Simulation summary

According to HSE, tetragonal Ba2Pb2As2O (I4/mmm, #139) (in the Ba2Ca2As2O lattice) has a calculated band gap of 0.00 eV.

At the r2SCAN+D3(BJ)-ATM level, tetragonal CsSrH2F (P4/mmm, #123) (P = 1 GPa) shows a calculated minimum direct band gap of 3.094 eV.

According to PBE0, HfSn2GeO8 (C2/m) (on the lattice of HfTi2GeO8) has a calculated minimum direct band gap of 5.515 eV.

At the MACE-MPA-0 (machine-learned potential) level, Fe3Ge (Fm-3m) (-1.2% uniaxial strain along [111]) shows a mean atomic volume of 11.9 Å^3/atom. When unstrained Fe3Ge (P63/mmc) is measured, the volume is 12.21 Å³/atom (diffraction).

At the PET-MAD-S 1.6 (machine-learned potential) level, BaCdAl2Si (Imm2) shows an incompressibility of 55 GPa.

According to HSE03, Hf3VC4 (Pm-3m) has a calculated band gap of 0.00 eV.

At the PET-OMat-S (machine-learned potential) level, tetragonal Ca2AgIn (P4/mmm, #123) shows a ΔEf of -0.39 eV atom⁻¹.

At the SevenNet-0 (machine-learned potential) level, tetragonal Be5S4Te (I-4m2, #119) shows a mean atomic volume of 15.8 Å^3/atom.

According to r2SCANh+SOC, monoclinic Rb2SiGeH6 (Pm, #6) has a calculated minimum direct band gap of 3.292 eV.

At the GGA-PBEsol level, rhombohedral Ga4Al3PAs6 (R3m, #160) shows a mean atomic volume of 22.4 Å^3/atom.

At the GGA-PBEsol level, trigonal Li4Se3S (P3m1, #156) shows a lowest zone-center optical phonon frequency (negative if imaginary) of 19.28 cm-1.

At the r²SCAN level, hexagonal Ti2Sn (P63/mmc, #194) (biaxially strained by +1.5% in the (0001) plane) (remark: without LO-TO splitting) shows a top zone-centre optical mode of 289 cm-1.

According to LDA (VWN), orthorhombic Co4GaAl3 (Pmmm, #47) has a density of states N(E) averaged over approximately EF ± 0.4 eV of 0.539 states/eV per atom.

At the HSE level, cubic MgScZnSn (F-43m, #216) (remark: without LO-TO splitting) shows a top zone-centre optical mode of 200 cm-1.

According to AM05, tetragonal Mg4LaZn (P4/mmm, #123) has a mean atomic volume of 23.0 Å^3/atom.

According to PET-OMat-S (machine-learned potential), TaVSi2Sb2 (P4mm) has an isotropic shear modulus μ (Hill approximation) of 99.47 GPa, a Hill Young's modulus EH of 240.1 GPa, a C11 of 244.2 GPa, a C12 of 104.5 GPa, a C13 of 68.15 GPa and a C33 of 260.2 GPa.

At the r²SCAN level, tetragonal Cu2ZnBr4 (P-42m, #111) (P = 1.5 GPa) shows a mean atomic volume of 24.1 Å^3/atom.

At the DD-r2SCANH level, NaY2AgSe4 (P2/m) (at 3 GPa) shows a calculated minimum direct band gap of 3.119 eV.

According to WC, hexagonal Na2AgAuTe2 (P-6m2, #187) has a ΔEf of -0.50 eV atom⁻¹.

According to HSE, ZrZn2Ge (I4/mmm) has a density of states N(E) averaged over approximately EF ± 0.2 eV of 0.346 states/eV per atom and a Fermi-surface average of vF of 6.604 10⁵ m/s.

At the GGA-PBEsol level, BaSrCdAs2 (Cmc21) shows an incompressibility of 42 GPa.

At the HSE06+D3(BJ) level, trigonal Ga4Al4TeSe7 (P3m1, #156) (uniaxial strain ε = -2% along [11-20]) shows a calculated band gap of 0.86 eV.

At the GGA-PBEsol level, rhombohedral MgBe4S2Se3 (R3m, #160) shows an incompressibility of 76 GPa.

According to LDA, cubic CdRhNiIn (F-43m, #216) (remark: without LO-TO splitting) has a top zone-centre optical mode of 201 cm-1.

According to rVV10, trigonal Hf3TiSe5Te3 (P3m1, #156) (P = 8 GPa) (remark: without LO-TO splitting) has a top zone-centre optical mode of 295 cm-1.

According to r2SCAN+rVV10, monoclinic CoPtSe4 (P2/m, #10) has a density of states N(E) averaged over approximately EF ± 0.2 eV of 0.287 states/eV per atom.

According to HSE, CaAg2Ga3 (P6/mmm) (on the lattice of CaPd2Ga3) has a calculated band gap of 0.00 eV.

According to optB86b-vdW, tetragonal Ta2W2Nb (I4mm, #107) has a mean atomic volume of 17.0 Å^3/atom.

At the r2SCAN+D3(BJ) level, trigonal HfZrS3Te (P3m1, #156) (biaxially strained by +1.5% in the (0001) plane) shows a (0001) out-of-plane strain of -0.714 %.

According to LDA, antiperovskite Sr3SnO (Pm-3m, #221) (biaxially strained by +2.4% in the (001) plane) has a calculated band gap of 0.00 eV.

According to GGA-PBEsol, rhombohedral Sr7CaN4 (R3m, #160) has a mean atomic volume of 27.9 Å^3/atom.

According to optB88-vdW, cubic ScTaAl4 (F-43m, #216) (remark: doubtful: it includes the strain energy of another functional's geometry) has a ΔEf of -0.35 eV atom⁻¹.